DFT results

Calculations on cubic PbZrO₃ (Pm3̄m) with PBEsol (remark: doubtful) yield a ρ of 8.089 g/cm³. Experiment gives it a density of 7.9826 g/cm³ (cubic perovskite, 520 K, X-ray density from lattice constant). With r2SCAN, we obtain for Zr2CO (P63/mmc) a V/N of 12.8 Å³ per atom. With MACE-MPA-0 (machine-learned potential), we obtain for Sc2GaN3 (P-3m1) (on the lattice of Sc2AlN3) a bulk modulus B0 of 238 GPa. Calculations on a sheet of PbSe with optB88-vdW yield an EA of 3.32 eV. Calculations on orthorhombic Fe₂CoPt (Immm) with EAM (force field) yield a V/N of 11.5 Å³ per atom. Calculations on beta-Si3N4 (P63/m) (-2% uniaxial strain along [1-100]) with PBE (remark: without LO-TO splitting) yield a highest optical phonon frequency at Γ of 1037 1/cm. Measurements on unstrained Si3N4 (beta, P63/m) find a highest zone-centre phonon of 1045 cm⁻¹ (ceramic, 300 K, micro-Raman). With PET-OMat-S (machine-learned potential), we obtain for trigonal S (P3₁21) a V/N of 34.5 Å³ per atom. Experimentally, S (Fddd) has a volume of 25.52 Å³/atom (diffraction). Calculations on G-phase Zr₆Co₇Al₁₆ ([001] axis strained uniaxially by +0.5%) with PBEsol yield a ρ of 5.446 g/cm³, an average distance from each atom to its closest neighbor of 2.512 Å, a minimum first-shell distance around Zr of 2.805 Å, a largest Zr–ligand distance in the first coordination shell of 3.313 Å and an average Poisson strain of -0.345 %. With PBEsol, we obtain for tetragonal CoAgAl₂ (P4/mmm) a calculated Eg of 0.00 eV. Calculations on tetragonal ZrO₂ (-3.6% biaxial strain in (110), no Poisson relaxation) with PBE yield a lowest zone-centre optic mode frequency (negative when imaginary) of 140.2 1/cm, a direction-averaged optical dielectric constant of 5.578 and a polarization-averaged long-wavelength refractive index of 2.362. As measured, ZrO2 (tetragonal, P42/nmc) has a refractive index of 2.05 (film, visible region, approximate). As measured, unstrained ZrO2 (tetragonal, P42/nmc) has an electronic permittivity of 4.9 (orientation average). With r2SCAN, we obtain for rhombohedral Cd₄SnSe₄Te (R3m) (remark: doubtful: it includes the strain energy of another functional's geometry) an E_form of -0.55 eV/atom. Calculations on CuZn3O4 (C2/m) (-1.5% biaxial strain in the (001) plane, other dimensions held) with LDA yield an average distance from each atom to its closest neighbor of 1.999 Å, a minimum first-shell distance around Cu of 1.965 Å and a largest Cu–ligand distance in the first coordination shell of 1.965 Å. With PBE, we obtain for WMoN2 (P-3m1) (+1.5% uniaxial strain along [0001], other dimensions held) an average distance from each atom to its closest neighbor of 2.199 Å, a minimum first-shell distance around Mo of 2.208 Å and a largest Mo–ligand distance in the first coordination shell of 2.208 Å. With r2SCAN, we obtain for orthorhombic ZnSiN2 (Pna21) (+0.5% uniaxial strain along [100]) a V/N of 10.3 Å³ per atom. Calculations on monoclinic Zn₅S₃Te₂ (C2) (uniaxial [010] strain of +3%, laterally clamped) with Stillinger-Weber (force field) yield an E_strained − E_unstrained of 7.767 meV per atom and a longitudinal stress in uniaxial tension (+) or compression (−) of 3.491 GPa. With Stillinger-Weber (force field), we obtain for trigonal CdZnSe₂ (P3m1) (under biaxial strain of +1% in the (0001) plane) a V/N of 25.4 Å³ per atom. With SCAN, we obtain for rhombohedral ZnSnO₃ (R3m) (remark: doubtful: it includes the strain energy of another functional's geometry) an E_form of -1.58 eV/atom. With PBE+D3(BJ), we obtain for monoclinic WMoTe₄ (P2₁/m) ([100] axis strained uniaxially by +2.4%) a calculated Eg of 0.00 eV. Calculations on monoclinic HfMo₂TiO₈ (P2/m) ([001] axis strained uniaxially by +1%) with r2SCAN yield a V/N of 11.5 Å³ per atom. With r2SCAN, we obtain for ScInN2 (R-3m) (remark: without LO-TO splitting) a highest optical phonon frequency at Γ of 600 1/cm. With AM05, we obtain for FeAsS (P21/c) (-2.25% biaxial strain in the (001) plane, other dimensions held) a calculated direct band gap of 0.979 eV. As measured, unstrained FeAsS (P21/c) has a band gap of 0.78 eV. Calculations on trigonal CrTiNbN₃ (P3m1) with PET-OMat-S (machine-learned potential) yield a V/N of 9.8 Å³ per atom. With PET-OMAD-S (machine-learned potential), we obtain for filled skutterudite LaRu₄P₁₂ an E_form of -0.76 eV/atom. Calculations on wurtzite GaP (P63mc) with HSE06+D3(BJ) yield a calculated Eg of 2.10 eV. Experiment gives GaP (P63mc) a band gap of 2.19 eV (nanostructure, film, 10 K, photoluminescence excitation). Calculations on monoclinic LiAgF₄ (P2₁/c) (uniaxial [100] strain of +4.5%, laterally clamped) with PBE+D3(BJ) yield a calculated direct band gap of 1.679 eV. Calculations on trigonal Cd₂SSe (P3m1) (under biaxial strain of -3% in the (0001) plane) with PBEsol (remark: without LO-TO splitting) yield a highest optical phonon frequency at Γ of 277 1/cm. Calculations on wurtzite CdS (P6₃mc) with PBE+D3(BJ) yield an E_form of -0.68 eV/atom. In experiments on it, the formation enthalpy is -161.9 kJ/mol (single crystal, 298 K). Calculations on cubic AgTe₃ (Im3̄m) ([111] axis strained uniaxially by -0.75%) with revPBE+D3(BJ) (remark: doubtful) yield a density of states within about 0.2 eV of the Fermi energy of 0.412 states/eV per atom and a mean Fermi velocity ⟨vF⟩ of 8.111 10⁵ m/s. Calculations on hexagonal Co₅Ru₃ (P6̄m2) with PBE yield a density of states within about 0.2 eV of the Fermi energy of 1.089 states/eV per atom, a spin polarization near EF of -45.32 % and a maximum site-projected spin moment of 1.717 μB. With GFN1-xTB (tight binding), we obtain for SnSi4Ge5 (I-4) (+0.5% uniaxial strain along [001]) a V/N of 23.9 Å³ per atom. Calculations on rhombohedral PbHgSTe (R3m) with HSE06 yield a calculated Eg of 0.32 eV. With PBEsol, we obtain for hexagonal Pd₆GeSi₂ (P6̄2m) (under biaxial strain of +2% in the (0001) plane) a density of states within about 0.2 eV of the Fermi energy of 0.207 states/eV per atom and a direction-averaged in-plane stress σip (positive for tension) of 1.729 GPa.